Computed values

We ran PET-OMAD-S (machine-learned potential) on YAlGe (Cmcm) and found that its atomic volume is 19.8 Å³/atom. Experiment gives it a volume of 20.31 Å³/atom (diffraction).
We ran PBEsol on CoNiCu(100) surface (Imm2) (4.9 Å film) and found that its E_surf is 2.48 J/m².